First-principles data

With PET-OMat-S (machine-learned potential), we obtain for La2ZnRhO6 (010) [P2_1/c] (film 5.7 angstroms in thickness) a surface energy γ of 1.03 J/m2.

Calculations on ErPd3S4 [Pm-3n] with PBEsol yield a lattice constant a of 6.583 Å. When it is measured, a = 6.624 Å (powder).

With AM05, we obtain for Ge2SbTe4 [P-1] an average DOS within approximately ±0.4 eV of the Fermi level of 0.353 states/eV per atom.

Calculations on Pb4SnS5 (010) [C2/m] (film 6.2 angstroms in thickness) with r2SCAN+rVV10 yield a surface energy γ of 0.70 J/m2.